Calculated properties

InGa3O6 (R3) was studied in DFT-LDA, where its computed E_g equals 2.1 eV. Experiment gives (In0.25Ga0.75)2O3 (alloy) a band gap of 4.55 eV (PLD film).
Within DFT (PBE), an ordered Sn₀.₅Si₀.₅O₂(010) slab (No. 65) (6.4-Å-thick slab) is found to have a computed E_g of 1.7 eV.
The (110) surface of Mg3Zn2O5 (I4/mmm) (8.5 Å film) was studied in WC, where its computed E_g equals 2.1 eV.
an Al₅N₂P₂As(11-20) slab (No. 160) (7.1-Å-thick slab) was studied in RPBE, where its computed E_g equals 1.4 eV.
Within HSE06@PBE, a Cd₂HgS₂Se(11-20) slab (No. 156) (8.5-Å-thick slab) is found to have a computed E_g of 2.0 eV.
Within PBE0@PBE, wurtzite ZnTe is found to have a computed E_g of 3.0 eV. When ZnTe (P63mc) is measured, the band gap is 2.3 eV (nanostructure, micro-photoluminescence of single nanowires at room temperature).
Within DFT (PBEsol), PbSnCl₄ (lead tin chloride) (No. 31) is found to have a computed E_g of 3.1 eV.
The (0001) surface of β-Ge3N4 (P63/m) (4.7 Å film) was studied in HSE06@PBE, where its computed E_g equals 1.3 eV.
Within DFT-LDA, La₄AgHgCu₂Sb₈ (No. 121) is found to have a computed E_g of 0.0 eV.
Within HSE06@PBE, a two-dimensional structure of ordered InSe₀.₅S₀.₅ (No. 160) (4 ML) is found to have a computed E_g of 1.3 eV.
Within revPBE, a layered LiMoO₂(11-20) slab (No. 166) (6.9-Å-thick slab) is found to have a computed E_g of 0.0 eV.
Within HSE06 hybrid DFT, the (010) surface plane of LuTaO₄ (lutetium tantalum oxide) (No. 7) (5.0-Å-thick slab) is found to have a computed E_g of 5.7 eV.
Within DFT-LDA, the (0001) surface plane of Fe₂O₃ (iron oxide) (No. 167) (8.9-Å-thick slab) is found to have a computed E_g of 0.0 eV. When bulk Fe2O3 (hematite, R-3c) is measured, the band gap is 2.2 eV.
a zinc-blende Si₀.₅Ge₀.₅(110) slab (slab thickness 3.9 Å, H-passivated) was studied in PBE0@PBE, where its computed E_g equals 3.5 eV. Experiment gives Si0.5Ge0.5 (alloy, amorphous) an optical gap of 1.43 eV (film, hydrogenated a-Si,Ge:H, about 50 at.% Ge, magnetron sputtered, Tauc plot).
Within DFT (PBEsol), HfTiCN (No. 156) is found to have a computed E_g of 0.0 eV.
Si₂GeO₆ (No. 5) was studied in GW (G0W0 from PBEsol), where its computed E_g equals 7.7 eV.
Within DFT-LDA, the (110) surface of MoSi2-type Ti2Pd (I4/mmm) (11.0 Å film) is found to have a computed E_g of 0.0 eV.
Within DFT (PBEsol), the (100) surface plane of Mg₂Cu₂SnSb (magnesium copper tin antimonide) (No. 31) (6.5-Å-thick slab) is found to have a computed E_g of 0.0 eV.
The (010) surface of Ga2AlAs3 (Imm2) (12.1 Å film) was studied in HSE06@PBE, where its computed E_g equals 1.5 eV.
Within r2SCAN+D3(BJ), the (110) surface of orthorhombic tridymite (SiO2) (C2221) (4.4 Å film) is found to have a computed E_g of 6.3 eV. Experimentally, bulk SiO2 (amorphous) has a band gap of 8.8 eV (photoconductivity threshold taken as the gap).
A two-dimensional structure of HfPtSe₂Te₂ was studied in HSEsol (remark: doubtful: the cells may differ in a second way, such as a distortion that only some of them made, so their differences needn't come from the stated change), where its computed E_g equals 0.5 eV.
Within PBE0+D3(BJ), the (010) surface plane of Na₃Ag₂Cl₅ (sodium silver chloride) (No. 71) (5.5-Å-thick slab) is found to have a computed E_g of 4.5 eV.
a wurtzite AlP(10-10) slab (16.7-Å-thick slab) was studied in HSE06@PBE, where its computed E_g equals 2.6 eV. When bulk AlP (F-43m) is measured, the band gap is 2.5 eV (0 K).
Within WC, a (100) film of NiCu (about 8 Å thick ({111} on the underlying cubic axes), with Ag for the outermost Cu) is found to have a computed E_g of 0.0 eV.